Calculated properties

| Formula | Space group | Case | Method | Remark | Result | experimental value |
|---|---|---|---|---|---|---|
| FeK2Ge2O6 | C222_1, No. 20 | - | DFT (r2SCAN) | - | largest atomic spin magnetic moment 3.590 μ_B | - |
| 3R-niobium disulfide | - | - | DFT (LDA) | - | stiffness matrix element C13 14.14 GPa; stiffness matrix element C33 69.82 GPa; stiffness matrix element C44 12.66 GPa; Poisson's ratio from the Hill-averaged bulk and shear moduli 0.277 | - |
| TaTiGeSi3 | C2, No. 5 | - | revTPSS | doubtful: it includes the strain energy of another functional's geometry | enthalpy of formation -0.6 eV per atom | - |
| TaTeSe | - | freestanding sheet, in the MoTeSe lattice | DFT (PBEsol) | - | theoretical band-gap energy 0.0 eV | - |
| ReMoS2Se2 | P-6m2, No. 187 | +0.5% (0001) biaxial strain | r2SCAN+D3(BJ) | - | D(E) averaged from about 0.2 eV below to about 0.2 eV above E_F 0.515 states/eV per atom; strain energy 0.440 meV atom⁻¹; mean in-plane stress (negative in compression) 0.756 GPa | - |
| SnSiO4 | Cmmm | on the lattice of SnGeO4 | DFT (r2SCAN) | - | wavenumber of the lowest-lying optical phonon at the Brillouin zone centre (negative if imaginary) 172.4 cm⁻¹ | - |
| zirconium nitride bromide | - | freestanding sheet | DFT (PBEsol) | - | theoretical band-gap energy 1.7 eV | - |
| vanadium nitride | P-6m2, No. 187 | in the TaN lattice | DFT (PBEsol) | - | Fermi-surface average of v_F 2.074 10⁵ m/s | - |
| Nb3HfSi4 | Pm, No. 6 | - | DFT (PBEsol) | doubtful: it includes the strain energy of another functional's geometry | enthalpy of formation -0.7 eV per atom | - |
| Co2SiO4 | Fd-3m | +2% uniaxial strain along [001], other dimensions held | DFT (PBE) | - | avg. NN distance r_NN 1.794 Å; shortest Co nearest-neighbour distance 2.103 Å; longest center-to-vertex distance in the Co coordination polyhedron 2.145 Å | - |
| BiAg2PO6 | R3, No. 146 | +2.4% [0001] uniaxial strain | DFT (LDA) | - | mean strain normal to the load axis -0.760 % | - |
| SrMg2As2 | P-3m1 | on the lattice of CaMg2As2 | DFT (PBE) | without LO-TO splitting | top zone-centre optical mode 282 cm⁻¹ | - |
| B2 AuMg | - | at 12 GPa | DFT (PBE) | - | V/N 16 Å³ per atom | AuMg (Pm-3m) at ambient pressure: volume 17.31 Å³/atom (diffraction) |
| FeW | Cmmm, No. 65 | - | DFT (PBE) | - | D(E) averaged from about 0.4 eV below to about 0.4 eV above E_F 0.795 states/eV per atom; largest atomic spin magnetic moment 1.936 μ_B | - |
| ScInN2 | P-4m2, No. 115 | - | PBE0 | - | theoretical direct gap E_g,dir 3.695 eV | - |
| germanium monosulfide | F-43m, No. 216 | at 2 GPa | DFT (PBE) | - | theoretical band-gap energy 0.0 eV | GeS (orthorhombic, Pnma) at ambient pressure: band gap 1.74 eV (4.2 K) |
| beta-CdAu | - | +0.8% (001) biaxial strain | revPBE | without LO-TO splitting | top zone-centre optical mode 119 cm⁻¹ | - |
| polar orthorhombic zirconia | - | +0.5% (001) biaxial strain | DFT (LDA) | doubtful | CBM effective mass 1.83 m_0 | - |
| cadmium sulfide | P6_3mc, No. 186 | - | DFT (PBE) | - | theoretical band-gap energy 1.0 eV | CdS (β): band gap 2.5 eV (single crystal) |
| Li2BiPF12 | P-1 | - | DFT (PBEsol) | without LO-TO splitting | top zone-centre optical mode 822 cm⁻¹ | - |
| MgSnO2 | P4mm, No. 99 | at 2 GPa | RPBE+D3 | - | theoretical band-gap energy 1.2 eV | - |
| VZrSe2Te2 | - | freestanding sheet, +2.4% in-plane biaxial strain | DFT (PBEsol) | - | D(E) averaged from about 0.2 eV below to about 0.2 eV above E_F 0.606 states/eV per atom; spin polarization near E_F 75.44 %; largest atomic spin magnetic moment 1.327 μ_B; strain energy 8.142 meV atom⁻¹; average in-plane stress σ_2D (+ tensile, − compressive) 1.393 N/m | - |
| Al3GaSc2N6 | Cm, No. 8 | +0.5% [100] uniaxial strain | DFT (PBEsol) | - | harmonic mean of the directional hole effective masses 0.547 m_0; strain energy 0.184 meV atom⁻¹; longitudinal stress in uniaxial tension (+) or compression (−) 1.352 GPa | - |
| InScO3 | C2/m | - | DFT (PBE) | - | harmonic mean of the directional hole effective masses 2.632 m_0 | - |